cubic perovskite CsSrF3: calculated and measured properties

Lattice constant a: calculated: DFT (r2SCAN) 4.764 Å; DFT-PBEsol 4.737 Å; hybrid DFT (HSE06) 4.788 Å; DFT-PBE 4.829 Å; DFT (LDA) 4.653 Å | experiment: 4.75 Å